Calculated properties

According to PBE, yavapaiite-type BaGeP2O8 (uniaxial strain ε = -1% along [100]) has a calculated band gap of 4.4 eV.

According to r²SCAN, ZrTaC2 (R-3m) has a calculated band gap of 0.0 eV.

At the HSE06@PBE level, Mg2GeSiO6 (Cc) (+1.2% biaxial strain in the (010) plane) shows a calculated band gap of 5.2 eV.

According to GW (G₀W₀@LDA), WO3 (Pm-3m) (+2.4% biaxial strain in the (001) plane) has a calculated band gap of 1.0 eV. Experiment gives WO3 (P21/c) a band gap of 2.8 eV (n-type).

At the PBEsol level, Na6SbBi (P-6m2) (remark: doubtful: the gap is so narrow that the bands may be crossed or inverted) shows a calculated band gap of 0.0 eV.

According to HSE06, Sn5SiGe6 (P31m) (+4.5% shear strain between [1-100] and [11-20]) (remark: doubtful: the step to a band edge, which was taken from another method's bands, may not hold here) has a calculated band gap of 0.0 eV.

At the LDA level, CoLiOS (R3m) (at p = 8 GPa) shows a calculated band gap of 0.6 eV.

At the PBEsol level, a 2D sheet of W3S5Se (uniaxial ε = +2.25% along the shortest lattice translation) shows a calculated band gap of 1.8 eV.

According to HSE06@PBE, ordered Ge0.5Si0.5O2 (Cmmm) ((001)-plane biaxial strain: +3%, cell clamped out of plane) has a calculated band gap of 4.4 eV.

At the rev-vdW-DF2 level, HfZrCN (Cm) shows a calculated band gap of 0.0 eV.

At the HSE06 level, Ga4AlAs5 (I-4) shows a calculated band gap of 1.6 eV. Experimentally, Al0.2Ga0.8As (alloy, F-43m) has a band gap of 1.7 eV (film, host layers of quantum well solar cell).

At the PBE level, CaSr2TeO6 (C2/m) shows a calculated band gap of 3.6 eV. Measurements on CaSr2TeO6 (monoclinic double perovskite, P21/c) find a band gap of 3.75 eV (ceramic, UV-vis diffuse reflectance).

At the PBEsol level, Cs4Sb3Cl3 (Cm) shows a calculated band gap of 0.0 eV.

At the HSE06 level, ordered PbS0.5Se0.5 (R-3m) shows a calculated band gap of 0.9 eV. Experiment gives PbS0.5Se0.5 (alloy, Fm-3m) a band gap of 0.33 eV (300 K).

According to PBE, zinc-blende ZnS (F-43m) (+2.4% uniaxial strain along [111], other dimensions held) has a calculated band gap of 2.1 eV. Experiment gives unstrained ZnS (β, F-43m) a band gap of 3.6 eV (0 K).

At the PBEsol0 level, h-ScN (P63/mmc) (-3% uniaxial strain along [0001]) shows a calculated band gap of 2.0 eV. When unstrained ScN (Fm-3m) is measured, the band gap is 0.9 eV.

At the HSE06@PBE level, Cd3SeTe2 (P3m1) (P3m1 order with 33% unlike pairs) shows a calculated band gap of 1.0 eV.

According to LDA, WZrN2 (P-6) has a calculated band gap of 0.0 eV.

According to PBEsol, InTlAsBr (Fmmm) has a calculated band gap of 0.0 eV.

According to PBEsol, Ni5Ir4Fe2Mn (Pmmm) (lattice parameters set to MnFe2Co4Ni5 values) has a calculated band gap of 0.0 eV.

According to r²SCAN, ZrGeO4 (R-3m) has a calculated band gap of 5.2 eV.

According to r²SCAN+D3(BJ), ordered Ga0.4Al0.6As (I-4m2) ((001)-plane biaxial strain: +1.6%, cell clamped out of plane) has a calculated band gap of 1.5 eV.

At the HSE06@PBE level, InAlAs2 (P3m1) (+1.2% uniaxial strain along [0001]) shows a calculated band gap of 1.1 eV.

According to HSE06, alpha-PbO2 ((100)-plane biaxial strain: +2%, cell clamped out of plane) (remark: doubtful: the step to a band edge, which was taken from another method's bands, may not hold here) has a calculated band gap of 0.0 eV. Experiment gives unstrained PbO2 (β, P42/mnm) an optical gap of 1.7 eV.